Simulation summary

At the revTPSS level, ordered AlP0.5As0.25Sb0.25 [Pmm2] (under 4 GPa pressure) shows an atomic volume of 22.0 A^3/atom. According to HSEsol, potassium bismuth sulfide [R-3m] has a theoretical minimum direct energy gap of 2.370 eV. When KBiS2 (alloy, Fm-3m) is measured, the band gap is 1.23 eV (diffuse reflectance). At the PBE+D3(BJ) level, ordered W0.75Mo0.25S1.5Se0.5 [P3m1] shows a me* of 0.68 m0. At the HSE06@PBE level, Al3P2As [P3m1] (at the lattice parameters of Ga3P2As) shows a theoretical minimum direct energy gap of 3.305 eV. At the DFT (PBE) level, Ti2SrSi2 [P-3m1] shows an electronic density of states near the Fermi level (within about 0.2 eV) of 0.734 states/eV per atom, a spin polarisation near the Fermi level of 56.21 % and a maximum local spin moment of 0.594 μB. According to PBE+D3, ordered Ge0.5Si0.5O2 [C2] (uniaxial [001] strain of -3%) has an atomic volume of 14.7 A^3/atom. At the DFT (PBE) level, VHf2Sc [Pmm2] shows a ΔEf of 0.20 eV/atom. According to PET-OMAD-S (machine-learned potential), Nb5TaC6 [P-6m2] (remark: without LO-TO splitting) has a highest Γ-point phonon frequency of 662 cm-1. At the WC level, MnFe5Ni6 [P4/mmm] (on the lattice of MnPt5Ni6) shows an electronic density of states near the Fermi level (within about 0.4 eV) of 0.943 states/eV per atom, a spin polarisation near the Fermi level of -54.94 % and a maximum local spin moment of 3.433 μB. At the DFT (PBEsol) level, Sn2CGe [R3m] shows a crystal density of 6.801 g cm⁻³, a nearest-neighbor distance averaged over all atoms of 2.240 Å, a cell parameter a of 3.223 Å, a cell parameter along the c axis of 26.21 Å and a mean radius of the first coordination shell around the tin site of 2.941 Å. At the SevenNet-l3i5 (machine-learned potential) level, calcium selenate [F-43m] shows a ΔEf of -1.18 eV/atom. In experiments on CaSeO4 (phase not stated), the formation enthalpy is -265.25 kcal/mol (298 K). According to r2SCAN meta-GGA, SD-Li2PNO2 has a me* of 0.58 m0. At the GW (G0W0@PBE) level, zinc-blende aluminium phosphide (biaxially strained by -0.8% in the (001) plane) shows a theoretical bandgap of 2.28 eV. As measured, unstrained AlP (zincblende, F-43m) has a band gap of 2.43 eV (300 K, indirect). At the DFT (PBE) level, CoPd [R-3m] shows an atomic volume of 13.4 A^3/atom. According to vdW-DF-cx, coccinite (mercury(II) iodide) (remark: doubtful: it relaxed to a cell whose proportions differ from the given one's by over 8%) has an atomic volume of 37.3 A^3/atom. As measured, it has a volume of 39.46 Å³/atom (diffraction). At the DFT-LDA level, Hf3CaBa2O9 [P4/mmm] shows a theoretical bandgap of 3.39 eV.